Simulation summary

We ran LAK on SnGe2SiO8 in P2 (remark: doubtful) and found that its hole conductivity effective mass (directional harmonic mean) is 2.078 m_e.
Measurements on SnO2 (P42/mnm) find an electron affinity of 5 eV. We ran HSE06@PBE on the (0 0 1) facet of alpha-PbO2-type SnO2 (film thickness 7.9 Å) and found that its electron affinity (EA) is 6.42 eV.
We ran PBE+D3(BJ) on a sheet of In2SeS in Cm (1 layer) and found that its mean nearest-neighbour distance is 2.583 Å, its thickness between the outermost atoms is 5.455 Å, its cell length a is 3.954 Å and its unit cell dimension b is 13.67 Å.
When NiTe2 (P-3m1) is measured, the work function is 4.5 eV (single crystal, (0001) face, 300 K, low-energy cutoff in two-photon photoemission). We ran DFT (PBE) on the (10-10) facet of 1T-NiTe2 in P-3m1 (film thickness 10.0 Å) and found that its E_vac − E_F is 4.75 eV.
When Ru2FePb intermetallic in Fm-3m is calculated with DFT (r2SCAN), the net magnetization is 1.12 Bohr magnetons per atom.
When the (1 1 0) facet of tetragonal CrB in I41/amd (film thickness 5.1 Å) is calculated with DFT (PBEsol), the surface energy σ is 3.36 J/m2.
When a neutral N vacancy (site 4 of 6) in Sc3InAl2N6 in P3m1 (48-atom cell, from the pure elements) is calculated with SevenNet-l3i5 (machine-learned potential), the formation energy E_f is 1.82 eV.
We ran DFT (PBE) on the neutral Hf vacancy (VHf) in NiHfO3 (nickel hafnium oxide) in R-3 (40 atoms per supercell) and found that its theoretical max. energy gap near E_F is 0.295 eV and its theoretical electronic gap between occupied and empty levels is 0.000 eV.
When ordered BeTe0.25Se0.75 in P-43m is calculated with DFT (PBE) (remark: doubtful: it includes the strain energy of another functional's geometry), the energy of mixing ΔE_mix (reference states: BeTe and BeSe, both in space group F-43m) is 31.00 meV atom⁻¹.
We ran DFT (PBE) on ordered Nb3Al0.5In0.5 in Pm-3 and found that its cell length a is 5.258 Å.
Experiment gives AlN (F-43m) a smallest direct gap of 5.93 eV (film, spectroscopic ellipsometry). When rock-salt AlN is calculated with SCAN, the theoretical minimum direct energy gap is 6.617 eV.
We ran DFT (r2SCAN) on a F-for-O substitution (FO) (4-fold site) in NaLiNb2O6 (sodium lithium niobium oxide) in R3 (substituted fraction x = 1/24) and found that its substitution energy E_sub is 0.05 eV.
We ran PBE+D3 on an atomically thin sheet of BiSbI6 in R3 (3-layer) and found that its ionization energy is 6.12 eV.
We ran HSE06@PBE on ordered Ge0.5Si0.5O2 in Cmmm and found that its theoretical minimum direct energy gap is 5.065 eV.
We ran PBE+D3(BJ) on an atomically thin sheet of ordered W0.5Mo0.5Te2 in Cm (2-layer) and found that its theoretical band gap is 0.95 eV.
We ran DFT-LDA on a Zn-for-Si substitution (ZnSi) (10-fold site) in CoNiSi4 (cobalt nickel silicide) in R-3m (substituted fraction x = 1/16) and found that its DOS near E_F (about ±0.4 eV) is 0.270 states/eV per atom.